Within HISS, K3Li2Nb5O15 (space group P4/mbm) is found to have a computed E_g of 3.79 eV. As measured, K3Li2Nb5O15 (P4bm) has a band gap of 3.2 eV (298 K).
Within r2SCAN+D3(BJ), C4H6AuF6N2P (space group Pa-3) (-2% uniaxial strain along [110]) is found to have an atomic volume of 11.2 Å^3/atom. In the lab, unstrained C4H6AuF6N2P (Pa-3) shows a volume of 11.80 Å³/atom (90 K, diffraction).
ordered In0.5Ga0.5Te0.5S2.5 (space group P1) was studied in HSE06 hybrid DFT (remark: doubtful: it includes the strain energy of another functional's geometry), where its E_form equals -0.35 eV/atom.
Within HISS, C6H4N2O4 (space group P21/c) (remark: doubtful) is found to have a hole eff. mass (directional harmonic avg.) of 3.590 mₑ.
Ag2ZnSiS2Te2 (space group C2) was studied in HSE06 hybrid DFT, where its computed E_g equals 0.73 eV.
Within r2SCAN meta-GGA, B19 TiPd (+0.5% uniaxial strain along [001]) is found to have an atomic volume of 15.5 Å^3/atom. In the lab, unstrained TiPd (Pm-3m) shows a volume of 16.08 Å³/atom (diffraction).
Zr2HfSn2Se10 (space group P3m1) was studied in rev-vdW-DF2 (remark: doubtful: the gap is so narrow that the bands may be inverted), where its effective mass of electrons equals 0.42 mₑ.
WRu5Si4 (space group P4/mmm) was studied in PBEsol+DMFT, where its largest long-lived d-shell local moment in the paramagnetic state equals 0.060 Bohr magnetons, its instantaneous d-shell moment (maximum over sites) equals 1.445 Bohr magnetons and its mass enhancement m*/m equals 1.063.
Within HISS, NiSn (space group C2/m) is found to have an atomic volume of 16.0 Å^3/atom. In the lab, NiSn (P63/mmc) shows a volume of 18.18 Å³/atom (diffraction).
Within MACE-MPA-0 (machine-learned potential), LiZrPdIn (space group P4/nmm) (remark: without LO-TO splitting) is found to have a highest Γ-point phonon frequency of 334 cm^-1.
Nb2VC (space group P6_3/mmc) was studied in SevenNet-l3i5 (machine-learned potential), where its E_form equals -0.11 eV/atom.
ScPd3B (space group Pm-3m) was studied in HISS, where its Hill-averaged Poisson ratio equals 0.460.
Within SevenNet-l3i5+D3(BJ) (machine-learned potential), C6N4 (space group P2_1/c) (+1.6% biaxial strain in the (010) plane) is found to have an atomic volume of 15.8 Å^3/atom.
HfTiRuNi (space group P4mm) was studied in TM, where its E_form equals -0.54 eV/atom.
Within TM, PbCd3S4 (space group Pm) (+2.25% biaxial strain in the (001) plane) (remark: doubtful: it relaxed to a cell whose proportions differ from the given one's by over 8%) is found to have an atomic volume of 26.3 Å^3/atom.
Within DFT (PBEsol), MgTiZnGa (space group Pmmm) is found to have a compression modulus of 94 GPa.
Within rev-vdW-DF2, Bi4Te4SeS (space group P2/m) (-2.25% uniaxial strain along [010], other dimensions held) is found to have a computed minimum direct band gap of 0.155 eV.
Within DFT (PBEsol), UFeAl (space group P-62m) is found to have an atomic volume of 15.7 Å^3/atom.
K2N2Cl (space group C2/m) was studied in DFT (PBEsol), where its DOS near E_F (about ±0.2 eV) equals 0.533 states/eV per atom.
TaAs (space group I4_1md) (+2% uniaxial strain along [100], other dimensions held) was studied in r2SCAN+D3(BJ)-ATM, where its energy relative to the unstrained structure equals 6.144 meV atom⁻¹ and its stress along the uniaxial loading direction (positive for tension) equals 5.643 GPa.
Within r2SCAN meta-GGA, Sc2MnCuSi4 (space group Amm2) (-2.4% biaxial strain in the (001) plane) is found to have a cell parameter a of 6.028 Å, a length of lattice vector b of 3.829 Å, a unit cell dimension c of 9.664 Å, a calculated density of 4.775 g/cc, an average nearest-neighbor distance ⟨d_NN⟩ of 2.445 Å and a shortest Si–X distance (X in the first shell) of 2.319 Å.
CrBiS2 (space group C2/m) was studied in HSE06 hybrid DFT, where its DOS near E_F (about ±0.4 eV) equals 0.114 states/eV per atom and its highest spin magnetic moment among all atomic sites equals 2.953 Bohr magnetons.
Cd6S2SeTe3 (space group P3m1) was studied in HSE06 hybrid DFT, where its computed minimum direct band gap equals 0.959 eV.
Within r2SCAN meta-GGA, HfMnIr (space group Imma) is found to have a DOS near E_F (about ±0.2 eV) of 0.765 states/eV per atom and a highest spin magnetic moment among all atomic sites of 2.942 Bohr magnetons.
Within r2SCAN+rVV10, ordered NbReS0.5Te3.5 (space group P3m1) is found to have a computed E_g of 0.00 eV.
Within MACE-MPA-0 (machine-learned potential), Ba2PrRuO6 (space group P4/mmm) is found to have an atomic volume of 16.4 Å^3/atom.
Within r2SCAN meta-GGA, AgAuGeO2 (space group C2/c) (remark: doubtful) is found to have a hole eff. mass (directional harmonic avg.) of 0.471 mₑ.
CP2OSe2 (space group P212121) was studied in rev-vdW-DF2 (remark: without LO-TO splitting), where its highest Γ-point phonon frequency equals 1357 cm^-1.
Within PET-OMat-S (machine-learned potential), ZrMoNi2Si4 (space group P4mm) is found to have a G_Hill of 74.82 GPa, a VRH Young's modulus of 192.9 GPa, a c11 of 231.2 GPa, a c12 of 136.2 GPa, a c13 of 121.3 GPa and a c33 of 174.1 GPa.
Within DFT (PBEsol), KZnCoH6 (space group P312) is found to have an effective mass of electrons of 1.27 mₑ.
Within r2SCAN meta-GGA, MnRu4Si3 (space group I4/mmm) is found to have a DOS near E_F (about ±0.4 eV) of 0.358 states/eV per atom, a G_Hill of 129.1 GPa, a VRH Young's modulus of 333.3 GPa, a maximum phonon frequency at Γ (simulation cell) of 418.3 cm^-1, a highest spin magnetic moment among all atomic sites of 3.509 Bohr magnetons and a Hill-averaged Poisson ratio of 0.290.
Within HSE06 hybrid DFT, FeCo3Si2 (space group C2/m) (at 7.5 GPa) (remark: doubtful) is found to have an atomic volume of 10.6 Å^3/atom.